Computed values

| crystal | space group | theory | volume [Å3/atom] | experimental value |
|---|---|---|---|---|
| K6MgI8 | Fm-3m | r²SCAN+rVV10 | 44.3 | - |
| KGa3Cl8 | P2/c | r²SCAN+rVV10 | 27.0 | - |
| Ba2Sc4Os2SnGe | Pmma | r2SCAN | 25.4 | - |
| SrEr2Te4 | R-3m | r²SCAN+rVV10 | 34.5 | - |
| RhPt4 | I4/m | r2SCAN | 15.1 | - |
| SrHfP2 | R-3m | r2SCAN | 22.7 | - |
| MgGaAsS | R3m | r²SCAN+rVV10 | 22.7 | - |
| Y2Cu2O5 | Pnma | r²SCAN+U | 13.8 | volume = 13.77 Å³/atom (diffraction) |